Relaxed structures from a DFT study of Ir on Hf's site in HfO2 (P42/nmc)

They can include metastable forms and reference structures, such as a clean host or a free molecule. Learned potentials proposed many of the starting structures, and made any amorphous part.

A periodic cell (19 Hf, 1 Ir and 40 O atoms, charge +5, net moment 2 μB), relaxed in DD-RSH-CAM:
60
Lattice="3.5764 7.1528 -5.2019 3.5764 7.1528 5.2019 7.1528 -3.5764 -5.2019" pbc="T T T"
O 9.955 2.893 -7.983
O 9.924 5.995 -7.986
O 7.95 4.463 -7.615
Hf 6.117 4.443 -6.63
Hf 9.604 4.456 -6.454
O 6.157 6.204 -5.528
O 6.215 2.726 -5.424
O 13.4 9.913 -5.386
O 9.852 2.667 -5.333
O 9.835 6.243 -5.336
O 7.992 0.957 -5.003
O 8.046 4.483 -5.015
O 7.972 8.015 -5.025
O 11.776 8.001 -4.951
Hf 4.459 6.226 -4.069
Hf 8.011 -0.805 -3.994
Hf 8.075 9.804 -4.001
Hf 4.495 2.718 -3.949
Hf 7.993 2.717 -3.933
Hf 8.075 6.263 -3.936
Hf 11.675 9.86 -3.879
Hf 11.601 6.333 -3.773
O 2.739 2.65 -2.883
O 6.168 6.794 -2.933
O 6.158 9.358 -2.872
O 9.842 9.819 -2.866
O 6.252 2.662 -2.801
O 9.848 6.354 -2.763
O 9.691 2.691 -2.707
O 4.563 4.544 -2.497
O 7.855 11.509 -2.492
O 4.505 0.727 -2.441
O 8.03 0.759 -2.405
O 7.966 4.636 -2.434
O 8.175 8.119 -2.378
O 11.751 8.114 -2.381
Ir 6.567 8.072 -1.44
Hf 6.246 0.78 -1.322
Hf 2.674 0.926 -1.293
Hf 6.271 4.275 -1.304
Hf 2.837 4.552 -1.34
Hf 9.786 4.559 -1.282
Hf 9.991 8.103 -1.287
Hf 6.15 11.73 -1.256
O 4.612 8.001 -0.987
O 6.537 6.413 -0.596
O 6.394 9.679 -0.463
O 2.74 2.786 -0.25
O 6.257 2.545 -0.229
O 9.806 6.321 -0.159
O 4.638 4.531 0.14
O 7.943 8.066 0.093
O 7.904 11.587 0.126
O 7.952 4.463 0.184
O 0.9 0.95 0.276
O 4.55 8.015 0.409
Hf 8.071 6.193 1.348
Hf 4.284 6.151 1.435
O 6.172 6.14 2.188
O 4.423 8.038 2.853

A periodic cell (19 Hf, 1 Ir and 40 O atoms, charge +6, net moment 1 μB), relaxed in DD-RSH-CAM with forces of up to 0.17 eV/Å left:
60
Lattice="3.5764 7.1528 -5.2019 3.5764 7.1528 5.2019 7.1528 -3.5764 -5.2019" pbc="T T T"
O 10.022 2.86 -7.943
O 9.839 6.048 -7.835
O 7.98 4.419 -7.57
Hf 6.152 4.377 -6.473
Hf 9.698 4.382 -6.461
Hf 9.877 7.891 -6.334
O 6.294 6.207 -5.403
O 6.072 2.596 -5.338
O 9.945 2.654 -5.32
O 9.979 6.046 -5.253
O 13.365 9.957 -5.332
O 8.043 0.904 -5.051
O 8.053 4.318 -5.061
O 4.414 4.507 -5.036
O 11.668 8.047 -4.928
O 8.319 7.958 -4.723
Hf 4.484 6.254 -4.054
Hf 8.181 6.086 -3.993
Hf 7.837 -0.838 -3.893
Hf 4.468 2.706 -3.867
Hf 8.351 9.865 -3.947
Hf 11.696 9.872 -3.882
Hf 8.04 2.602 -3.838
Hf 11.696 6.249 -3.815
O 6.314 6.35 -2.974
O 2.728 2.53 -2.752
O 6.282 2.576 -2.731
O 9.752 2.585 -2.709
O 9.786 6.442 -2.663
O 9.941 9.737 -2.708
O 4.532 4.423 -2.492
O 8.077 4.473 -2.456
O 8.088 0.687 -2.372
O 11.826 8.086 -2.399
O 7.941 11.453 -2.407
O 4.518 0.68 -2.182
O 4.965 8.529 -2.187
O 7.75 8.55 -2.048
O 6.277 6.351 -1.581
Hf 2.593 0.77 -1.407
Hf 6.31 4.217 -1.344
Hf 2.852 4.59 -1.342
Hf 10.062 8.082 -1.306
Hf 9.748 4.632 -1.219
Hf 6.196 11.775 -1.193
Ir 6.283 8.211 -0.96
O 2.92 2.688 -0.348
O 6.251 9.943 -0.159
O 6.37 2.592 -0.144
O 9.756 6.365 -0.035
O 0.918 0.959 0.237
O 4.781 4.572 0.167
O 7.889 4.579 0.207
O 4.862 7.892 0.335
O 7.591 7.907 0.438
O 2.746 2.792 1.054
Hf 4.33 6.174 1.431
Hf 8.071 6.203 1.537
O 6.159 6.213 2.386
O 4.321 8.055 2.83

A periodic cell (20 Hf and 40 O atoms), relaxed in DD-RSH-CAM with forces of up to 0.12 eV/Å left:
60
Lattice="3.5764 7.1528 -5.2019 3.5764 7.1528 5.2019 7.1528 -3.5764 -5.2019" pbc="T T T"
O 9.825 2.666 -8.061
O 8.069 4.495 -7.522
Hf 6.26 4.472 -6.526
Hf 9.84 4.459 -6.459
O 6.241 2.709 -5.463
O 9.867 2.659 -5.463
O 6.291 6.244 -5.475
O 9.823 6.279 -5.477
O 13.406 9.861 -5.462
O 8.019 0.911 -4.914
O 4.444 4.489 -4.92
O 8.085 4.456 -4.918
O 11.668 8.039 -4.915
O 8.029 8.06 -4.927
Hf 8.047 -0.892 -3.923
Hf 4.469 2.687 -3.917
Hf 8.043 2.682 -3.861
Hf 4.47 6.262 -3.876
Hf 8.047 6.254 -3.924
Hf 11.62 6.261 -3.876
Hf 8.047 9.831 -3.877
Hf 11.622 9.838 -3.903
O 6.271 -0.843 -2.879
O 2.693 2.728 -2.871
O 6.244 2.664 -2.86
O 9.848 2.716 -2.858
O 9.821 6.235 -2.876
O 6.276 6.312 -2.881
O 6.244 9.807 -2.875
O 9.846 9.87 -2.857
O 4.448 0.887 -2.325
O 8.065 0.931 -2.31
O 4.494 4.503 -2.318
O 8.027 4.459 -2.315
O 4.447 8.033 -2.324
O 11.603 8.044 -2.317
O 8.071 8.089 -2.32
O 8.03 11.616 -2.318
Hf 2.682 0.896 -1.27
Hf 6.249 0.896 -1.327
Hf 2.682 4.47 -1.326
Hf 6.258 4.468 -1.252
Hf 9.841 4.476 -1.327
Hf 6.254 8.053 -1.34
Hf 9.83 8.06 -1.255
Hf 6.259 11.64 -1.262
O 2.665 2.702 -0.27
O 6.281 2.662 -0.258
O 9.866 6.242 -0.273
O 6.24 6.288 -0.275
O 6.292 9.818 -0.272
O 0.926 0.884 0.273
O 4.514 4.458 0.284
O 8.016 4.484 0.286
O 8.105 8.038 0.285
O 4.43 8.064 0.282
Hf 4.471 6.258 1.286
Hf 8.051 6.262 1.326
O 6.249 6.237 2.33
O 4.491 8.075 2.874

A periodic cell (19 Hf, 1 Ir and 40 O atoms, charge -1), relaxed in HSE06 with forces of up to 0.16 eV/Å left:
60
Lattice="3.5764 7.1528 -5.2019 3.5764 7.1528 5.2019 7.1528 -3.5764 -5.2019" pbc="T T T"
O 9.764 2.539 -8.167
O 8.104 4.597 -7.546
Hf 6.257 4.467 -6.629
Hf 9.822 4.554 -6.386
O 9.805 2.635 -5.527
O 6.35 2.753 -5.543
O 6.297 6.191 -5.491
O 9.735 6.409 -5.467
O 13.409 9.866 -5.53
O 4.388 4.445 -4.955
O 11.711 8.008 -4.976
O 8.018 0.902 -4.948
O 8.13 4.481 -4.938
O 7.911 8.1 -4.846
Hf 8.033 -0.872 -3.971
Hf 4.478 2.639 -3.985
Hf 8.067 6.252 -3.981
Hf 11.632 9.839 -4.032
Hf 8.045 2.693 -3.929
Hf 4.447 6.242 -3.858
Hf 8.077 9.883 -3.87
Hf 11.616 6.273 -3.83
O 6.242 2.568 -2.952
O 9.918 10.08 -3
O 6.327 -0.831 -2.852
O 2.734 2.789 -2.923
O 9.856 2.838 -2.939
O 6.317 6.392 -2.9
O 6.217 9.747 -2.895
O 9.764 6.256 -2.84
O 8.144 0.95 -2.373
O 7.961 4.452 -2.374
O 11.564 8.016 -2.366
O 7.972 11.587 -2.361
O 4.421 0.843 -2.273
O 4.549 4.571 -2.349
O 4.326 7.802 -2.222
O 8.231 8.379 -2.217
Ir 6.283 8.068 -1.71
Hf 6.308 0.955 -1.436
Hf 9.781 4.441 -1.422
Hf 2.673 4.499 -1.427
Hf 2.682 0.902 -1.173
Hf 6.257 4.632 -1.212
Hf 9.865 7.977 -1.176
Hf 6.278 11.495 -1.212
O 6.299 2.68 -0.343
O 2.7 2.777 -0.295
O 9.975 6.132 -0.263
O 6.278 6.479 -0.318
O 6.303 9.646 -0.325
O 7.998 4.533 0.227
O 4.6 4.532 0.251
O 1.077 0.865 0.37
O 8.427 7.999 0.419
O 4.126 8.127 0.418
Hf 4.456 6.329 1.225
Hf 8.036 6.273 1.363
O 6.202 6.234 2.3
O 4.516 8.174 2.947

A periodic cell (19 Hf, 1 Ir and 40 O atoms, net moment 1 μB), relaxed in HSE06 with forces of up to 0.11 eV/Å left:
60
Lattice="3.5764 7.1528 -5.2019 3.5764 7.1528 5.2019 7.1528 -3.5764 -5.2019" pbc="T T T"
O 9.794 2.638 -8.106
O 8.054 4.51 -7.542
Hf 6.245 4.452 -6.594
Hf 9.805 4.505 -6.407
O 9.815 2.614 -5.485
O 6.28 2.747 -5.485
O 6.247 6.17 -5.462
O 9.721 6.363 -5.47
O 13.395 9.858 -5.485
O 7.969 0.9 -4.929
O 4.325 4.423 -4.928
O 8.125 4.46 -4.929
O 11.711 8.001 -4.949
O 7.914 8.077 -4.857
Hf 11.623 9.833 -3.955
Hf 8.004 -0.887 -3.946
Hf 4.506 2.619 -3.939
Hf 8.048 2.68 -3.899
Hf 4.447 6.223 -3.881
Hf 8.09 6.247 -3.946
Hf 8.069 9.867 -3.882
Hf 11.64 6.251 -3.836
O 6.255 2.631 -2.871
O 2.736 2.724 -2.889
O 9.84 2.734 -2.873
O 6.299 6.401 -2.866
O 6.218 9.691 -2.865
O 9.876 9.88 -2.906
O 6.285 -0.909 -2.843
O 9.809 6.273 -2.841
O 8.093 0.885 -2.355
O 8.002 4.479 -2.354
O 4.436 0.839 -2.272
O 4.536 4.563 -2.344
O 11.616 8.008 -2.34
O 7.982 11.529 -2.344
O 4.403 7.914 -2.243
O 8.115 8.181 -2.241
Ir 6.259 8.046 -1.626
Hf 6.281 0.922 -1.373
Hf 9.814 4.438 -1.372
Hf 2.696 4.485 -1.393
Hf 2.683 0.891 -1.177
Hf 6.259 4.566 -1.222
Hf 9.865 8.007 -1.204
Hf 6.259 11.523 -1.221
O 6.276 2.655 -0.283
O 2.696 2.767 -0.26
O 9.949 6.151 -0.268
O 6.259 6.478 -0.327
O 6.261 9.612 -0.326
O 1.026 0.86 0.343
O 4.616 4.515 0.274
O 7.958 4.513 0.254
O 8.389 7.994 0.403
O 4.129 8.097 0.402
Hf 4.436 6.319 1.261
Hf 8.03 6.263 1.366
O 6.204 6.218 2.314
O 4.507 8.103 2.929

A periodic cell (19 Hf, 1 Ir and 40 O atoms, charge -1), relaxed in DD-RSH-CAM with forces of up to 0.12 eV/Å left:
60
Lattice="3.5764 7.1528 -5.2019 3.5764 7.1528 5.2019 7.1528 -3.5764 -5.2019" pbc="T T T"
O 9.768 2.524 -8.176
O 8.111 4.585 -7.547
Hf 6.266 4.468 -6.634
Hf 9.823 4.553 -6.381
O 9.8 2.638 -5.529
O 6.341 2.755 -5.539
O 6.299 6.191 -5.496
O 9.73 6.405 -5.477
O 13.403 9.87 -5.533
O 11.705 8.016 -4.966
O 8.008 0.902 -4.938
O 4.383 4.451 -4.948
O 8.127 4.482 -4.933
O 7.916 8.104 -4.851
Hf 8.029 -0.876 -3.966
Hf 4.482 2.638 -3.987
Hf 8.074 6.26 -3.98
Hf 11.631 9.849 -4.026
Hf 8.048 2.691 -3.927
Hf 4.453 6.248 -3.85
Hf 8.077 9.878 -3.86
Hf 11.629 6.276 -3.836
O 6.243 2.567 -2.952
O 9.916 10.065 -2.994
O 6.319 -0.82 -2.862
O 2.74 2.792 -2.922
O 9.858 2.832 -2.94
O 9.778 6.245 -2.852
O 6.322 6.411 -2.909
O 6.217 9.738 -2.903
O 8.137 0.945 -2.362
O 7.964 4.464 -2.368
O 11.572 8.001 -2.353
O 4.418 0.842 -2.278
O 4.557 4.583 -2.341
O 7.973 11.574 -2.348
O 4.316 7.827 -2.236
O 8.224 8.347 -2.223
Ir 6.272 8.073 -1.712
Hf 6.3 0.955 -1.432
Hf 9.79 4.444 -1.428
Hf 2.683 4.502 -1.425
Hf 2.688 0.903 -1.168
Hf 6.259 4.632 -1.204
Hf 9.865 7.986 -1.18
Hf 6.271 11.505 -1.21
O 6.303 2.685 -0.345
O 2.692 2.776 -0.298
O 9.978 6.138 -0.273
O 6.27 6.478 -0.32
O 6.287 9.657 -0.322
O 7.999 4.538 0.23
O 4.594 4.526 0.259
O 1.07 0.865 0.359
O 8.421 7.999 0.416
O 4.123 8.125 0.422
Hf 4.458 6.327 1.224
Hf 8.039 6.274 1.366
O 6.205 6.216 2.296
O 4.527 8.159 2.938

A periodic cell (19 Hf, 1 Ir and 40 O atoms, charge +6, atomic moments summing to 2.8 μB), relaxed in r2SCAN with forces of up to 0.42 eV/Å left:
60
Lattice="3.5764 7.1528 -5.2019 3.5764 7.1528 5.2019 7.1528 -3.5764 -5.2019" pbc="T T T"
O 10.022 2.838 -7.952
O 9.804 6.097 -7.84
O 8.003 4.415 -7.549
Hf 6.159 4.372 -6.463
Hf 9.768 4.397 -6.478
Hf 9.88 7.886 -6.356
O 6.294 6.2 -5.422
O 6.082 2.61 -5.327
O 9.95 2.65 -5.329
O 10 6.063 -5.262
O 13.361 9.984 -5.337
O 8.025 0.905 -5.023
O 8.081 4.327 -5.046
O 4.399 4.497 -5.008
O 11.688 8.053 -4.899
O 8.277 7.946 -4.782
Hf 4.482 6.263 -4.051
Hf 8.189 6.091 -3.998
Hf 7.831 -0.856 -3.877
Hf 8.056 2.616 -3.869
Hf 8.342 9.83 -3.934
Hf 11.696 9.879 -3.863
Hf 4.502 2.679 -3.821
Hf 11.673 6.268 -3.797
O 6.317 6.343 -3.001
O 2.721 2.556 -2.779
O 6.321 2.565 -2.728
O 9.75 2.589 -2.714
O 9.786 6.464 -2.683
O 9.94 9.74 -2.705
O 4.551 4.405 -2.461
O 8.081 4.493 -2.435
O 11.81 8.092 -2.367
O 7.944 11.456 -2.389
O 8.119 0.641 -2.334
O 4.514 0.763 -2.225
O 4.815 8.45 -2.198
O 7.737 8.541 -2.122
O 6.287 6.337 -1.574
Hf 2.599 0.776 -1.393
Hf 6.323 4.196 -1.326
Hf 2.852 4.59 -1.347
Hf 10.043 8.086 -1.288
Hf 9.756 4.633 -1.232
Hf 6.209 11.803 -1.192
Ir 6.265 8.22 -0.99
O 2.9 2.697 -0.361
O 6.226 9.931 -0.202
O 6.368 2.57 -0.137
O 9.758 6.345 -0.051
O 0.946 0.958 0.241
O 4.792 4.565 0.187
O 7.863 4.583 0.228
O 4.847 7.878 0.341
O 7.62 7.908 0.407
O 2.74 2.809 1.082
Hf 4.333 6.152 1.434
Hf 8.061 6.2 1.529
O 6.168 6.223 2.372
O 4.329 8.069 2.845

A periodic cell (19 Hf, 1 Ir and 40 O atoms, charge +4, atomic moments summing to 2.8 μB), relaxed in r2SCAN with forces of up to 0.40 eV/Å left:
60
Lattice="3.5764 7.1528 -5.2019 3.5764 7.1528 5.2019 7.1528 -3.5764 -5.2019" pbc="T T T"
O 9.967 2.834 -7.994
O 9.799 6.078 -7.943
O 7.97 4.457 -7.525
Hf 6.175 4.463 -6.468
Hf 9.748 4.494 -6.52
O 6.253 6.302 -5.49
O 6.123 2.694 -5.395
O 9.988 2.766 -5.408
O 13.389 9.953 -5.415
O 10.005 6.152 -5.334
O 8.05 0.981 -5.015
O 8.074 4.44 -4.995
O 4.421 4.564 -4.966
O 11.713 8.068 -4.909
O 8.282 8 -4.788
Hf 8.366 9.869 -3.973
Hf 7.814 -0.774 -3.912
Hf 8.054 2.716 -3.866
Hf 4.519 2.811 -3.855
Hf 8.074 6.191 -3.893
Hf 4.593 6.335 -3.927
Hf 11.75 9.883 -3.899
Hf 11.586 6.321 -3.788
O 6.314 5.964 -2.983
O 9.816 2.497 -2.856
O 2.707 2.572 -2.868
O 6.302 2.642 -2.808
O 9.955 9.725 -2.777
O 9.788 6.464 -2.717
O 4.47 4.406 -2.382
O 8.173 4.411 -2.363
O 8.005 11.434 -2.387
O 8.087 0.666 -2.334
O 11.771 8.067 -2.344
O 4.519 0.729 -2.201
O 4.838 8.161 -2.18
O 7.799 8.218 -2.12
Hf 2.609 0.822 -1.457
Hf 6.312 4.447 -1.397
Hf 2.793 4.633 -1.304
Hf 9.977 8.141 -1.324
Hf 6.25 11.819 -1.268
Hf 6.29 0.821 -1.168
Hf 9.801 4.635 -1.148
Ir 6.308 8.102 -0.92
O 6.31 9.924 -0.475
O 2.793 2.689 -0.36
O 6.385 6.262 -0.409
O 6.351 2.678 -0.224
O 9.75 6.433 -0.097
O 4.606 4.507 0.184
O 0.854 0.999 0.3
O 8.057 4.522 0.288
O 4.832 8.055 0.425
O 7.733 8.098 0.485
O 2.73 2.721 1.1
Hf 4.394 6.204 1.316
Hf 7.999 6.249 1.414
O 6.164 6.251 2.344
O 4.326 8.07 2.877

A periodic cell (19 Hf, 1 Ir and 40 O atoms, charge -1), relaxed in r2SCAN with forces of up to 0.22 eV/Å left:
60
Lattice="3.5764 7.1528 -5.2019 3.5764 7.1528 5.2019 7.1528 -3.5764 -5.2019" pbc="T T T"
O 9.762 2.527 -8.185
O 8.11 4.599 -7.53
Hf 6.265 4.466 -6.631
Hf 9.821 4.554 -6.381
O 9.799 2.636 -5.538
O 6.354 2.755 -5.548
O 6.296 6.189 -5.51
O 9.729 6.409 -5.477
O 13.413 9.864 -5.541
O 11.71 8.011 -4.962
O 8.011 0.898 -4.93
O 4.388 4.446 -4.942
O 8.135 4.482 -4.918
O 7.904 8.103 -4.831
Hf 8.031 -0.879 -3.965
Hf 4.473 2.635 -3.979
Hf 8.069 6.26 -3.98
Hf 11.628 9.842 -4.027
Hf 8.049 2.692 -3.928
Hf 4.444 6.241 -3.861
Hf 8.082 9.883 -3.874
Hf 11.614 6.276 -3.834
O 6.243 2.572 -2.96
O 9.92 10.091 -3.012
O 6.326 -0.829 -2.864
O 2.726 2.787 -2.934
O 9.858 2.838 -2.949
O 6.313 6.351 -2.917
O 6.222 9.785 -2.913
O 9.765 6.254 -2.849
O 8.136 0.958 -2.354
O 7.965 4.448 -2.355
O 4.423 0.849 -2.263
O 4.543 4.561 -2.339
O 11.562 8.011 -2.348
O 7.978 11.596 -2.346
O 4.306 7.789 -2.228
O 8.252 8.399 -2.219
Ir 6.281 8.067 -1.722
Hf 6.302 0.952 -1.427
Hf 9.784 4.439 -1.418
Hf 2.673 4.503 -1.426
Hf 2.687 0.901 -1.174
Hf 6.25 4.625 -1.217
Hf 9.865 7.982 -1.171
Hf 6.276 11.5 -1.22
O 6.296 2.681 -0.355
O 2.699 2.778 -0.314
O 9.983 6.131 -0.273
O 6.276 6.465 -0.32
O 6.309 9.661 -0.327
O 7.999 4.532 0.241
O 4.599 4.529 0.264
O 1.085 0.863 0.378
O 8.42 7.994 0.422
O 4.133 8.13 0.42
Hf 4.46 6.329 1.222
Hf 8.035 6.271 1.367
O 6.204 6.236 2.285
O 4.517 8.168 2.956

A periodic cell (19 Hf, 1 Ir and 40 O atoms, charge -1), relaxed in DD-RSH-CAM with forces of up to 0.10 eV/Å left:
60
Lattice="3.5764 7.1528 -5.2019 3.5764 7.1528 5.2019 7.1528 -3.5764 -5.2019" pbc="T T T"
O 9.76 2.769 -8.032
O 8.064 4.624 -7.439
Hf 9.985 4.46 -6.521
Hf 6.318 4.469 -6.404
O 6.356 6.348 -5.568
O 6.117 2.648 -5.484
O 9.937 2.701 -5.484
O 13.285 9.802 -5.452
O 9.807 6.16 -5.349
O 4.536 4.62 -5.018
O 8.112 0.949 -4.86
O 7.939 4.403 -4.859
O 11.523 7.963 -4.818
O 8.17 8.062 -4.847
Hf 4.387 2.798 -4.058
Hf 11.605 9.824 -3.98
Hf 8.114 -0.897 -3.934
Hf 7.94 6.246 -3.932
Hf 4.407 6.285 -3.826
Hf 8.077 9.794 -3.823
Hf 4.612 -0.876 -3.729
Hf 8.027 2.676 -3.745
Hf 11.44 6.224 -3.729
O 6.204 5.864 -3.058
O 6.274 10.215 -3.061
O 9.914 2.637 -2.92
O 6.14 2.712 -2.921
O 9.875 9.737 -2.828
O 6.42 -0.924 -2.74
O 9.634 6.27 -2.738
O 4.246 4.377 -2.432
O 8.231 11.696 -2.433
O 4.654 8.005 -2.264
O 7.828 8.072 -2.263
O 4.565 0.75 -2.237
O 8.021 1.061 -2.222
O 8.032 4.289 -2.223
O 11.568 7.878 -2.238
Hf 2.664 0.886 -1.502
Hf 6.098 4.38 -1.465
Hf 6.377 11.696 -1.466
Hf 9.649 8.042 -1.317
Hf 6.302 0.838 -1.152
Hf 2.583 4.456 -1.203
Hf 9.752 4.511 -1.155
Ir 6.241 8.038 -0.885
O 5.921 6.092 -0.501
O 6.566 9.984 -0.507
O 2.543 2.579 -0.372
O 6.345 2.7 -0.249
O 9.827 6.341 -0.145
O 4.367 4.306 0.183
O 7.926 7.991 0.32
O 4.556 8.085 0.319
O 0.733 0.862 0.353
O 8.112 4.538 0.385
Hf 4.514 6.127 1.143
O 6.255 6.452 2.16
O 6.221 9.623 2.155
O 4.339 8.175 2.965

A periodic cell (19 Hf, 1 Ir and 40 O atoms, atomic moments summing to 1 μB), relaxed in r2SCAN:
60
Lattice="3.5764 7.1528 -5.2019 3.5764 7.1528 5.2019 7.1528 -3.5764 -5.2019" pbc="T T T"
O 9.787 2.621 -8.128
O 8.059 4.521 -7.524
Hf 6.246 4.452 -6.595
Hf 9.802 4.506 -6.401
O 9.817 2.615 -5.503
O 6.277 2.746 -5.502
O 6.256 6.17 -5.476
O 9.71 6.363 -5.489
O 13.395 9.86 -5.504
O 7.961 0.903 -4.911
O 4.323 4.426 -4.912
O 8.133 4.457 -4.911
O 11.709 7.999 -4.934
O 7.908 8.08 -4.848
Hf 8.005 -0.89 -3.951
Hf 8.089 6.249 -3.951
Hf 11.623 9.832 -3.969
Hf 4.502 2.618 -3.942
Hf 8.047 2.679 -3.891
Hf 4.445 6.221 -3.877
Hf 8.07 9.868 -3.878
Hf 11.643 6.253 -3.831
O 6.288 -0.899 -2.864
O 6.25 2.629 -2.891
O 2.737 2.726 -2.899
O 9.846 2.737 -2.892
O 9.806 6.263 -2.862
O 6.301 6.375 -2.877
O 6.215 9.716 -2.876
O 9.882 9.897 -2.927
O 4.432 0.839 -2.265
O 8.093 0.899 -2.335
O 8.003 4.466 -2.334
O 4.532 4.565 -2.326
O 4.385 7.903 -2.255
O 11.611 7.997 -2.322
O 8.133 8.193 -2.253
O 7.985 11.528 -2.326
Ir 6.259 8.046 -1.622
Hf 6.279 0.921 -1.381
Hf 9.817 4.439 -1.38
Hf 2.695 4.485 -1.393
Hf 2.684 0.892 -1.177
Hf 6.259 4.557 -1.225
Hf 9.868 8.007 -1.199
Hf 6.259 11.532 -1.224
O 6.277 2.652 -0.302
O 2.686 2.767 -0.274
O 9.96 6.151 -0.286
O 6.255 6.458 -0.319
O 6.266 9.632 -0.318
O 4.617 4.511 0.289
O 7.959 4.514 0.27
O 1.03 0.855 0.351
O 8.378 7.989 0.402
O 4.14 8.101 0.401
Hf 4.44 6.318 1.257
Hf 8.027 6.26 1.371
O 6.203 6.216 2.304
O 4.51 8.104 2.936

A periodic cell (19 Hf, 1 Ir and 40 O atoms, charge -2, atomic moments summing to 1 μB), relaxed in r2SCAN with forces of up to 0.32 eV/Å left:
60
Lattice="3.5764 7.1528 -5.2019 3.5764 7.1528 5.2019 7.1528 -3.5764 -5.2019" pbc="T T T"
O 9.794 2.545 -8.063
O 8.2 4.606 -7.566
Hf 6.35 4.374 -6.5
Hf 9.924 4.401 -6.436
O 6.379 2.577 -5.584
O 6.51 6.213 -5.589
O 9.682 6.233 -5.553
O 9.691 2.639 -5.506
O 13.401 9.739 -5.428
O 8.03 0.769 -4.854
O 8.03 4.376 -4.95
O 4.724 4.482 -4.859
O 8.049 8.044 -4.807
O 11.291 8.054 -4.82
Hf 8.105 6.146 -4.026
Hf 8.107 -1.122 -3.926
Hf 8.048 2.583 -3.909
Hf 4.35 2.717 -3.86
Hf 11.649 6.252 -3.897
Hf 11.628 9.799 -3.897
Hf 8.034 9.861 -3.891
Hf 4.419 6.225 -3.814
O 6.224 2.794 -2.99
O 9.889 10.242 -3.038
O 6.33 -0.572 -2.937
O 9.868 2.744 -2.908
O 6.323 6.332 -2.924
O 9.815 6.28 -2.862
O 6.209 10.104 -2.908
O 2.62 2.753 -2.764
O 4.265 8.048 -2.539
O 8.085 4.411 -2.402
O 4.462 1.1 -2.261
O 4.454 4.486 -2.278
O 11.559 8.095 -2.271
O 8.048 1.222 -2.157
O 8.271 8.524 -2.249
O 8.111 11.808 -2.238
Hf 9.841 4.315 -1.361
Hf 6.318 4.375 -1.411
Hf 6.303 11.552 -1.371
Hf 2.7 0.819 -1.308
Hf 6.243 0.895 -1.289
Ir 7.092 7.323 -1.293
Hf 2.661 4.401 -1.216
Hf 9.9 7.849 -1.177
O 6.062 2.738 -0.346
O 5.946 6.069 -0.307
O 2.625 2.575 -0.238
O 9.945 6.046 -0.207
O 6.224 10.089 -0.027
O 1.006 0.696 0.186
O 8.044 4.406 0.198
O 4.229 8.072 0.347
O 4.162 4.48 0.375
O 8.057 8.006 0.364
Hf 8.173 6.138 1.318
Hf 4.523 6.269 1.297
O 6.354 6.402 2.217
O 4.49 8.059 2.873
